First-principles data

ordered ZnTe0.5Se0.5 (R3m, rhombohedral) by phonons at Γ and the response to a field (r²SCAN+rVV10) -> static relative permittivity supplied to AMSET 10.1, effective POP energy 28 meV
Mg4RbP3 (R-3m, rhombohedral) by Boltzmann equation in r²SCAN+rVV10 -> ratio of coherence conductivity κ_c to total lattice thermal conductivity κ_L at 300 K (BTE with the r2SCAN functional) 4.27 %, anisotropy factor κ_lat(max)/κ_lat(min) at T = 300 K from the BTE with the r2SCAN meta-GGA 2.70, lowest directional κ_L at 300 K (r2SCAN, phonon BTE) 1.76 W/m-K, ⟨Γ/ω⟩ (phonon BTE, r2SCAN, 300 K) 1.92 %, direction-averaged lattice contribution to the thermal conductivity at 300 K from Boltzmann transport theory at the r2SCAN level 3.75 W/m-K
Sc5Sb4Te (C2/m) by r²SCAN+rVV10 -> formation energy from the elements -1.20 eV atom⁻¹
Cu5In (P-62m), (0001) surface by r2SCAN -> surface energy γ 1.26 J/m2
AlGd3S6 (Cmc21, orthorhombic) by r2SCAN -> average volume per atom 23.4 A^3/atom
CdSrCl4 (I41/a, tetragonal), (001) surface by r2SCAN -> surface energy γ 0.26 J/m2
Lu2Sn2O7 (Fd-3m) by r²SCANh -> computed VBM–CBM gap 4.38 eV
W2Ta (Fmmm, orthorhombic) by r²SCAN+rVV10 -> principal plasma energy ratio ħω_p,mid/ħω_p,max 0.98, solar absorption efficiency of a flat surface 36 %, daylight transmittance at a film thickness of 10 nm 21 %, plasmonic quality factor −ε_1/ε_2 at 1064 nm 0.55, reflectance at 1064 nm 71 %, polarised reflectance contrast ΔR at 1064 nm 2 points
SnAl2CaAs4 (I-42m, tetragonal) by r²SCAN+rVV10 -> κ_L along the highest-κ direction at 300 K (r2SCAN, BTE) 4.02 W/m-K
CdSmCsTe3 (Cmcm, orthorhombic) by r2SCAN -> high-frequency dielectric constant ε_∞ (r2SCAN) 6.10
ScAgO2 (P63/mmc, hexagonal) by r2SCAN -> average volume per atom 13.8 A^3/atom
TiGeO4 (Cmmm) by r²SCANh -> computed smallest direct gap 2.64 eV, computed band gap in the presence of spin-orbit coupling 2.64 eV, ρ_calc 5.22 g cm⁻³, formation energy with respect to competing phases 18 meV/atom
FeBi2O6 (P-1, triclinic) by r2SCAN -> largest atom-resolved magnetic moment 1.21 Bohr magnetons, saturation magnetisation μ_0M_s 0.00 T, energy by which FM order is favored over the best competing order -12 meV per magnetic atom
VNa3OS3 (Pnma, orthorhombic) by HSE06 -> computed VBM–CBM gap 2.86 eV
ordered Ga0.75Al0.25N (Pm, monoclinic) by G0W0@r²SCAN -> computed G0W0 band gap used for the scissor correction of the spectrum 4.13 eV, computed E_g (G0W0) 4.13 eV; vs measured: Ga0.75Al0.25N (alloy): optical gap 4.2 eV (film, nanostructure, 10 K, approximate absorption edge, waveguide layer in GaN quantum dot heterostructure, photoluminescence excitation)
HfAg3NaTe4 (P-43m, cubic) by G0W0 with the Bethe-Salpeter equation (from r²SCAN) -> lowest G₀W₀-BSE excitation energy at Q = 0 2.77 eV, computed excitonic binding energy entering the optical bandgap 0.32 eV
ordered Zr0.5Ti0.5N (R-3m, rhombohedral) by isotropic Eliashberg theory in r²SCAN -> superconducting critical temperature T_c (isotropic Migdal–Eliashberg, r2SCAN, with any spin–orbit coupling correction) 13.0 K
melilite-type ZnSr2Ge2OS6 by HSE06 -> computed smallest direct gap 3.64 eV; vs measured: band gap 3.73 eV (tetragonal)
W7Nb (P4/mmm, tetragonal) by the Boltzmann equation for a metal (on r²SCAN's electron-phonon coupling, with PBEsol's spin-orbit correction) -> electronic mean free path ℓ at T = 300 K from r²SCAN, with any spin–orbit coupling correction included 24.3 nm, phonon-limited electrical resistivity at 300 K (r2SCAN, including any spin-orbit correction) 6.44 μΩ·cm, 300 K resistivity of 8-nm-wide square nanowires from r2SCAN, corrected for spin-orbit interaction where applicable 24.0 μΩ·cm, Drude relaxation time at 300 K 22.8 fs, ρ_max/ρ_min over directions (r2SCAN, SOC-corrected where applicable) 1.00, phonon-limited resistivity at 300 K along the most conductive direction (r2SCAN, with any spin-orbit correction) 6.44 μΩ·cm
AgIn3As2S2 (P-4m2) by r²SCAN+rVV10 -> ρ_calc 5.29 g cm⁻³, formation energy with respect to competing phases 42 meV/atom, cohesive energy per atom 3.36 eV atom⁻¹
CoCsO2 (P21/c, monoclinic) by r²SCAN+U+rVV10 -> formation energy from the elements -1.40 eV atom⁻¹
AlCd2AgTe4 (I-42m, tetragonal) by strained cells' stresses (r²SCAN+rVV10) -> longitudinal modulus M passed to AMSET 66 GPa
HoFe2Ge2 (I4/mmm) by r²SCAN+rVV10 -> ρ_calc 8.60 g cm⁻³, formation energy with respect to competing phases -26 meV/atom, density of states at the Fermi level 0.31 per eV per atom
SnAg3Pd6 (P2/m, monoclinic) by r2SCAN -> total magnetic moment per atom 0.00 μ_B/atom
Ga6Sr5O14 (P21/c, monoclinic) by HSE06 -> total magnetic moment per atom 0.00 μ_B/atom
V2Lu2O7 (I-4m2, tetragonal) by PBEsol -> computed VBM–CBM gap 0.00 eV
hexagonal diplatinum silicide by r²SCAN, with independent particles -> Im(ñ) of the film at 365 nm 2.29, film RI at 365 nm 2.40
Bi2WO6 (Aea2) by r2SCAN -> formation energy from the elements -1.84 eV atom⁻¹; vs measured: Bi2WO6 (Pca21): formation enthalpy -1441 kJ/mol (oxide-melt solution calorimetry)
Ca2RuO4 (P21/c) by r²SCAN, quasi-harmonic to first order -> mean linear thermal expansion coefficient at 300 K from r2SCAN 4.3 ×10⁻⁶ K⁻¹, mean linear CTE (300–1000 K, r2SCAN) 6.3 ×10⁻⁶ K⁻¹, r2SCAN-calculated mean Grüneisen constant at 300 K 0.62, r2SCAN thermal pressure coefficient at 300 K 1.67 MPa/K
In2GeS (I-42d, tetragonal) by r2SCAN -> κ_L along the highest-κ direction at 300 K (r2SCAN, BTE) 8.14 W/m-K
Cd2HgTe3 (Cc, monoclinic) by r2SCAN -> ε(0) 14.3
K2In2Te3 (C2/m), (021) surface by r²SCAN+rVV10 -> surface energy γ 0.38 J/m2